First-principles data

Formula  Space group  Case  Theory  Remark  Bulk modulus [GPa]  lab value
hexagonal Ba2Ag2PAs  P-6m2  -  PBEsol  -  56  -
Rh2Sb  Fm-3m  -  optB86b-vdW  -  171  -
tetragonal Na4LiH5  I4/mmm  -  PBE  -  24  -
trigonal K2Sn2CS  P3m1  -  PET-MAD-S 1.6 (machine-learned potential)  -  33  -
monoclinic AgAl5  C2/m  -  MACE-MPA-0 (machine-learned potential)  -  82  -
cubic CsPbI3  Pm-3m  using the CsPbBr3 cell parameters  PBEsol  -  39  unstrained CsPbI3 (Pnma): bulk modulus 14 GPa (powder, synchrotron XRD in a diamond anvil cell)
CsCl-type VFe  -  using the VRu cell parameters  PET-OMat-S (machine-learned potential)  -  138  unstrained VFe (Pm-3m): bulk modulus 176 GPa (ultrasonic pulse-echo)
cubic W3SnC  Pm-3m  -  SevenNet-l3i5 (machine-learned potential)  -  229  -
monoclinic Na5Sb5P6H2  Cm  -  PET-OMat-S (machine-learned potential)  -  21  -
Zr4Ir7Co  C2/m  -  PET-OMat-S (machine-learned potential)  -  231  -
tetragonal AgCuSc2S4  I-4  -  MACE-MPA-0 (machine-learned potential)  -  59  -
In8P3As5  Pm  Pm order with 46% unlike pairs  GFN1-xTB (tight binding)  -  58  -
tetragonal Ta2Cu  P4/mmm  -  PET-OMat-S (machine-learned potential)  -  165  -
tetragonal LuScO2Cl2  P4mm  -  SevenNet-l3i5+D3(BJ) (machine-learned potential)  doubtful: it relaxed to a cell whose proportions differ from the given one's by over 8%  72  -
tetragonal Ba2RuPbO6  P4/mmm  -  SevenNet-l3i5 (machine-learned potential)  -  107  -
rhombohedral Fe3Co3S8  R-3m  -  SevenNet-0 (machine-learned potential)  -  124  -
monoclinic W3Ag  P2/m  -  PBE  -  236  -
orthorhombic Hg2Mg2SeSTe2  Pmm2  -  PET-OMAD-S (machine-learned potential)  -  43  -
rutile NiF2  P42/mnm  -  PBEsol  not the ground state; doubtful  132  bulk modulus 119.75 GPa (298 K, isothermal)
Li2Ca2SbAs  Pmm2  -  PET-MAD-S 1.6 (machine-learned potential)  -  40  -
trigonal In4TeSe2S  P3m1  -  MACE-MPA-0+D3(BJ) (machine-learned potential)  -  25  -
trigonal HgMg3S2Se2  P3m1  -  PBEsol  -  53  -
orthorhombic HfZrTa2O8  Pmmm  -  MACE-MPA-0 (machine-learned potential)  -  220  -
tetragonal Mg2SnPCl3  P4/mmm  -  PET-MAD-S 1.6 (machine-learned potential)  -  51  -
hexagonal WTa2N3  P-6m2  -  PET-OMat-S (machine-learned potential)  -  344  -
hexagonal SrAgAs  P6_3/mmc  -  PBE+D3(BJ)  -  54  -
cubic TiSiO4  F-43m  -  AM05  -  115  -
orthorhombic Al3PSb2  Imm2  -  PET-OMat-S (machine-learned potential)  -  57  -
B1 LaAs  -  -  PBEsol  -  71  bulk modulus 92 GPa
trigonal MgSiAs2  P3m1  -  PET-OMAD-S (machine-learned potential)  -  51  -
Mn3Co6Ga2Ge  P-3m1  -  MACE-MPA-0 (machine-learned potential)  -  177  -
B2 TiCu  Pm-3m  using the TiRu cell parameters  PBE  -  131  -